Simulation summary

triclinic RbCsHOCl [P1, No. 1]; PBEsol; ΔE_f -1.59 eV per atom
trigonal PbCd₅Se₄Te₂ [P3m1, No. 156]; PET-OMat-S (machine-learned potential); average volume per atom 33.7 A^3/atom
trigonal barium iridium rhodium oxide (BaIrRhO₆) [P312, No. 149], +0.5% uniaxial strain along [0001]; r2SCAN; lowest zone-centre optic mode frequency (negative when imaginary) 83.34 cm⁻¹
Ca2CdWO6 [R3]; LDA (remark: doubtful: it includes the strain energy of another functional's geometry); ΔE_f -2.74 eV per atom
triclinic germanium dioxide [P1, No. 1]; r2SCAN; average volume per atom 19.7 A^3/atom; vs measured: GeO2 (P42/mnm): volume 9.20 Å³/atom (diffraction)
V4N2PAs [P-6m2]; MACE-MPA-0 (machine-learned potential); G_VRH 92.17 GPa; VRH-averaged elastic modulus E 235.8 GPa; C11 268.8 GPa; C12 95.72 GPa; C13 149.8 GPa; C33 292.8 GPa
Hg2Zn3S3Te2 [R3m]; PET-OMAD-S (machine-learned potential); average volume per atom 24.9 A^3/atom
hexagonal lead telluride [P6₃/mmc, No. 194], -2.4% biaxial strain in the (11-20) plane; HSE06 (remark: doubtful: the gap is so narrow that the bands may be crossed or inverted); computed electronic band gap 0.09 eV; vs measured: unstrained PbTe (Fm-3m): band gap 0.3 eV (approximate)
trigonal CAS2 [P3̄, No. 147]; rigid-ion Morse (force field); C44 44.31 GPa; Hill-averaged Poisson ratio 0.305; polycrystalline longitudinal elastic wave velocity v_l 7.912 km/s; polycrystalline transverse sound velocity 4.192 km/s; Debye temperature from elastic constants 602.4 K; vs measured: CaAl2Si2O8 (Ca-feldspar, P-1): transverse speed of sound 3.75 km/s; CaAl2Si2O8 (P-1): Debye temperature 546 K (298 K, from elastic constants); CaAl2Si2O8 (anorthite, P-1): Poisson's ratio 0.308; CaAl2Si2O8 (plagioclase, P-1): longitudinal speed of sound 7.29 km/s (polycrystal)
SnHg2Zn2Te5 [R3m]; PET-MAD-S 1.6 (machine-learned potential); ΔE_f -0.30 eV per atom
A15 Nb₃Sb; r2SCAN; electronic density of states near the Fermi level (within about 0.4 eV) 0.670 states/eV per atom; G_VRH 88.72 GPa; VRH-averaged elastic modulus E 228.9 GPa; C11 334.6 GPa; C12 105.4 GPa; C44 74.70 GPa
orthorhombic titanium molybdenum tantalum silicide (TiMo₂TaSi₄) [Pmm2, No. 25], +1.5% uniaxial strain along [010]; HISS; computed electronic band gap 0.00 eV